First-principles data

With PBE, we obtain for the (110) surface of Pd (Fm-3m) (4.2 Å film) a surface formation energy of 1.6 J/m². Measurements on Pd (fcc, Fm-3m) find a mean surface energy of 2.1 J/m².
Calculations on an ultrathin sheet of orthorhombic ordered W$_{0.5}$Mo$_{0.5}$O$_3$ (Pmn2$_1$) (2 layers) with PBE yield an E$_{vac}$ − E$_{CBM}$ of 7.5 eV.
Calculations on a (1 1 1) slab of fcc Rh (6.6 Å film) with SevenNet-l3i5 (machine-learned potential) yield a surface formation energy of 1.8 J/m².
With PBEsol, we obtain for a (0 1 0) slab of monoclinic ordered Hf$_{0.5}$Zr$_{0.5}$O$_2$ (P2$_1$/m) (7.1 Å film) an E$_{vac}$ − E$_{CBM}$ of 2.4 eV.
Calculations on a (11$\bar{2}$0) slab of rhombohedral ordered Ga$_{0.5}$Al$_{0.5}$Sb (R3m) (8.6 Å film) with LDA yield an IP of 4.9 eV.
With PBEsol, we obtain for a (0 0 1) slab of tetragonal PbWS$_4$ (I4$_1$/a) (7.8 Å film) an IP of 6.0 eV.
Calculations on a sheet of PdTa2Se5 with PBEsol yield a work function Φ of 5.0 eV.
Calculations on monoclinic ordered Ga$_{0.2}$Al$_{0.8}$As$_{0.6}$Sb$_{0.4}$ (Cm) with r2SCAN yield a calculated largest gap near E$_F$ of 1.204 eV and a calculated occupied-unoccupied gap of 1.204 eV.
Calculations on the (10-10) surface of AlCu (R-3m) (6.4 Å film) with PBEsol (remark: doubtful: it includes the strain energy of another functional's geometry) yield a surface formation energy of 1.1 J/m².
With PBE+D3(BJ), we obtain for an ultrathin sheet of trigonal NbSSe (P3m1) (2 layers) (remark: doubtful) a work function Φ of 4.9 eV.
With LDA, we obtain for tetragonal Na$_2$InAgH$_4$O$_4$ (I$\bar{4}$2m) (remark: doubtful: it relaxed to a cell whose proportions differ from the given one's by over 8%) a cell volume per atom of 11 Å3/atom.
With PBE, we obtain for a (0 1 0) slab of orthorhombic InBr (Cmcm) (12.1 Å film) an IP of 4.7 eV.
Calculations on a neutral gallium-on-indium antisite defect (GaIn) (next to 1 P and 3 Sb) in rhombohedral ordered In$_{0.5}$Ga$_{0.5}$P$_{0.5}$Sb$_{0.5}$ (R3m) (32-atom cell, from the pure elements) with PBEsol yield a ΔE$_f$ of -0.4 eV.
Calculations on a (11$\bar{2}$0) slab of rhombohedral ZrRuN$_2$ (R$\bar{3}$m) (6.6 Å film) with PBEsol yield a work function Φ of 4.0 eV.
With PBEsol, we obtain for a (1 1 0) slab of rock-salt NaBr (Fm$\bar{3}$m) (12.6 Å film) an average nearest-neighbour interatomic distance of 2.895 angstrom, a z$_{max}$ − z$_{min}$ of the slab's atomic positions of 10.59 angstrom and a shortest nearest-neighbor distance of 2.844 angstrom.
With PBEsol, we obtain for a neutral vacant manganese site (VMn) in quaternary Heusler MnFeCoSi (32-atom cell) a DOS near E$_F$ (about ±0.4 eV) of 0.872 states/eV per atom, an electron spin polarization in an energy window around E$_F$ of 19.29 %, a total spin magnetic moment of the cell of 30.07 μB and a largest single-site spin moment (m$_{max}$) of 2.561 μB.
With PBEsol, we obtain for a neutral vacant sulfur site (VS) (next to 3 Cd and 1 Zn) in monoclinic ordered Cd$_{0.25}$Hg$_{0.25}$Zn$_{0.5}$S (Cm) (under +1% of biaxial strain in the (10-10) plane, 32-atom cell) a calculated largest gap near E$_F$ of 0.996 eV and a calculated occupied-unoccupied gap of 0.996 eV.
Calculations on a (0 1 0) slab of demicheleite-(I) (BiSI) (6.2 Å film) with r2SCAN yield an E$_{vac}$ − E$_{CBM}$ of 4.0 eV. In experiments on BiSI (Pnma), the electron affinity is 4.3 eV (film, nanostructure, UPS ionisation energy minus optical gap).
With PBEsol, we obtain for a neutral Cu interstitial in SnSi5Ge5C (Pm) (24-atom cell) a largest host-atom relaxation distance of 1.479 angstrom.
Calculations on a (1 0 0) slab of tetragonal CuZnAl$_4$ (I422) (12.4 Å film) with AM05 yield a work function Φ of 4.1 eV.
Calculations on the (110) surface of zinc-blende AlP (F-43m) (11.6 Å film) with PBE (remark: doubtful: it includes the strain energy of another functional's geometry) yield a surface formation energy of 0.9 J/m².
With PBEsol, we obtain for neutral interstitial hydrogen ($\mathrm{H_{i}}$) in trigonal ordered Sc$_{0.25}$In$_{0.5}$Ga$_{0.25}$N (P3m1) (32-atom cell, from the pure elements) a ΔE$_f$ of 1.1 eV.
Calculations on a (0 1 0) slab of monoclinic IrAl$_3$ (C2/m) (7.3 Å film) with LDA yield a DOS near E$_F$ (about ±0.2 eV) of 0.427 states/eV per atom.
With PBEsol, we obtain for a (1 1 1) slab of L12 NdPt$_3$ (4.7 Å film) a magnetic moment per atom of 0.7 μB per atom.